Computed values

Formula, Symmetry, System, experimental value, Theory, Remark, Total magnetic moment per atom [μB per atom]
cubic Fe4N, Pm-3m, -0.5% axial strain in the [001] direction, "unstrained Fe4N (γ′, antiperovskite, Pm-3m): saturation moment per atom = 1.77 μB (0 K)", revPBE, -, 1.74
rhombohedral BiFeSc2O6, R3, -, -, PBE, -, 0.50
Sr2ZrRuO6, I4/m, -0.8% biaxial strain in the (100) plane, -, PBE, -, 0.20
orthorhombic V3NbO8, Cmmm, strained +2.25% in shear between [001] and [010], -, PBE, -, 0.33
Na4CuPdF8, P-1, -, -, PBEsol, -, 0.07
hexagonal MnFeP, P-62m, -, -, AM05, -, 1.40
Fe2PBr, R-3m, at 3 GPa, -, PBEsol, -, 0.49
VTe2, -, "two-dimensional crystal, at the lattice parameters of CrTe2", -, RPBE, -, 0.00
tetragonal ordered Ba0.5Sr0.5MnO3, P4/mmm, -, -, PBE, not the ground state, 0.61
NaCoO2, Pmmn, -, -, optB86b-vdW+U, -, 1.00
hexagonal Laves phase Fe2Hf, -, pressure: 15 GPa, "Fe2Hf (MgCu2 type, Fd-3m) at ambient pressure: saturation moment per atom = 0.973 μB", LDA (VWN), -, 0.44
trigonal ZnCoO2, P3m1, -, -, PBEsol, not the ground state, 0.73
orthorhombic MoFeSr4O8, Cmmm, -, -, PBE+U, -, 0.29
trigonal NiNa2O2F, P-3m1, -, -, PBE+U, -, 0.17
orthorhombic Ni7Co2Fe2Mn, Amm2, biaxially strained by -3.6% in the (001) plane, -, PBE, -, 1.32
tetragonal Ni3Pt3Mn2, P4mm, -, -, r²SCAN, -, 1.33
cubic AlV4Te8, F-43m, -, -, WC, -, 0.50
tetragonal Pt2Co3Mn3, P4mm, biaxially strained by -2% in the (001) plane, -, PBE, not the ground state, 2.06
IrCo, P63/mmc, -, -, LDA, not the ground state, 0.73
Cs3Ti2CrF12, Amm2, -, -, PBEsol, -, 0.28
trigonal Co2MgO3, P3m1, -, -, RPBE, not the ground state, 0.98
trigonal Mn2Na2Ge2O7, P-31m, -, -, PBE+U, -, 0.00
hexagonal ReMoS2Se2, P-6m2, -, -, PBE+D3(BJ), -, 0.07
Sr2InFeSi2, Pnma, -, -, PBE, -, 0.13
Cu3Au-type Pt3V, -, -, "saturation moment per atom = 0.025 μB (4.2 K, high-field magnetization to 150 kOe)", PBEsol, -, 0.31
tetragonal CoCs3Br5, I4/mcm, biaxially strained by -1% in the (001) plane, -, rSCAN, -, 0.33
hexagonal CrLaGe3, P6_3/mmc, AFM stacking of FM (0001) layers, "CrLaGe3 (hexagonal, P63/mmc): saturation moment per atom = 0.24 μB (magnetization)", PBEsol, -, 0.00
monoclinic MnCoFe4, Pm, -, -, LDA, -, 1.88
orthorhombic RuPbS4, Cmmm, -, -, PBE, -, 0.00
CrFeO4, -, "two-dimensional crystal, +3% in-plane uniaxial strain perpendicular to the shortest lattice vector, other dimensions fixed", -, PBE, -, 0.75
cubic Rh3ErC, Pm-3m, -, -, r²SCAN, -, 0.60
trigonal Fe2Ca3Ge4O14, P321, -, -, PBE+U, -, 0.00